First-principles data

trigonal ordered Al0.5In0.5N (#156)
functional: GGA-PBEsol
lattice parameter along the a axis: 3.223 Å
c-axis lattice parameter: 16.08 Å
theoretical density: 5.848 g/cm^3
nearest-neighbor distance averaged over all atoms: 1.987 Å

ScAg2Al (Fm-3m)
functional: GGA-PBE
lattice parameter along the a axis: 6.610 Å
theoretical density: 6.615 g/cm^3
nearest-neighbor distance averaged over all atoms: 2.862 Å
lab value: a = 6.564 Å (diffraction)